Computed values

crystal; symmetry; case; functional; remark; result; observed
Ni6Cu5Al; No. 71; -; EAM (force field); -; volume per atom 11.6 Å³/atom; -
K3ReC4N4O2; No. 2; neutral vacancy on the O sublattice, periodic cell with 28 atoms; HSE06 hybrid DFT; doubtful: the result may have an error that comes from the set-up or the analysis; largest local spin magnetic moment μ_spin 0.496 Bohr magnetons; -
CuI2O6; No. 11; neutral Cu self-interstitial, periodic cell with 36 atoms; mBEEF; -; "calculated largest spacing between adjacent energy levels near the Fermi level 0.811 eV; calculated highest occupied to lowest unoccupied eigenvalue gap 0.000 eV"; -
MgHN; No. 40; P at the N position, site fraction 1/16; r2SCAN meta-GGA; -; "length of lattice vector a 5.578 angstrom; b-axis length 4.650 angstrom; lattice constant c 4.613 angstrom; average nearest-neighbor distance at the doped site 1.420 angstrom; lattice volume change on a per-atom basis 4.352 %"; -
CeCoSb2; P4/nmm; -; r2SCAN meta-GGA; doubtful; volume per atom 23.4 Å³/atom; -
SnSi3O8; No. 156; -; rigid-ion Morse (force field); doubtful: the cell and its end members may not have kept one structure; alloy formation enthalpy from the P63/mmc parent compounds SiO2 and SnO2 60.34 meV/atom; -
Au3InSb2; No. 139; -; SOGGA; -; density of states N(E) averaged over approximately EF ± 0.2 eV 0.420 states/eV per atom; -
HfWC; No. 157; -; HISS; -; density of states N(E) averaged over approximately EF ± 0.4 eV 0.307 states/eV per atom; -
cubic BZO; -; P at the O position, 4.17% P doping; B3PW91; doubtful; "calculated largest spacing between adjacent energy levels near the Fermi level 1.739 eV; calculated highest occupied to lowest unoccupied eigenvalue gap 1.739 eV"; undoped BaZrO3 (Pm-3m): band gap 5.02 eV (powder, diffuse reflectance)
KBa2BiO; No. 10; Cl at the O position, site fraction 1/6; TM; doubtful: it includes the strain energy of another functional's geometry; substitutional energy 1.47 eV; -
KRhF6; R-3m; (11-20) surface, 7.5 Å film; r2SCAN meta-GGA; -; ionisation energy 8.27 eV; -
W2SnS4Se2; -; Cl substituting for Se (next to 1 Sn and 2 W) in a sheet, 25% Cl; r2SCAN meta-GGA; doubtful; work function Φ 5.18 eV; -